formula, symmetry, system, expt., method, remark, result
HfZr2NbO8, R-3m, at 5 GPa, -, DFT (PBEsol), doubtful, density of electronic states g(E) within roughly 0.4 eV on either side of the Fermi level 0.315 states/eV per atom
nickel, -, spins ferromagnetic, "Ni (Fm-3m): ordered moment = 0.6 μB (for Ni, reduced to saturation at 0 K)", DFT (PBEsol), -, density of electronic states g(E) within roughly 0.4 eV on either side of the Fermi level 1.581 states/eV per atom; spin polarization ratio near the Fermi energy -66.83 %; largest atomic spin magnetic moment 0.665 Bohr magnetons